With MACE-MPA-0+D3(BJ) (machine-learned potential), we obtain for monoclinic Ga₆Se₅S in Cm, No. 8 an atomic volume of 24.2 Å³ per atom.

Calculations on Cu6STeCl2 in C2 with PBE yield an atomic volume of 18.7 Å³ per atom.

Calculations on BaNbO2S in P4/mmm with LDA yield an atomic volume of 16.3 Å³ per atom.

Calculations on orthorhombic Cu₅IrNbTi₃ in Amm2, No. 38 (under 8 GPa pressure) with PBEsol yield an atomic volume of 13.2 Å³ per atom.

Calculations on ZnCdO2 in Cm (-2% biaxial strain in the (010) plane) with PET-OMAD-S (machine-learned potential) yield an atomic volume of 13.6 Å³ per atom.

Calculations on monoclinic NbTaAg₂O₆ in C2, No. 5 with SevenNet-l3i5 (machine-learned potential) yield an atomic volume of 16.9 Å³ per atom.

With PBEsol, we obtain for monoclinic VMnO₂S₂ in Pm, No. 6 an atomic volume of 12.8 Å³ per atom.

Calculations on coesite (SiO₂) ((001) plane strained biaxially by -4.5%) with PBEsol yield an atomic volume of 10.8 Å³ per atom. Experiment gives unstrained SiO2 (C2/c) a volume of 11.38 Å³/atom (diffraction).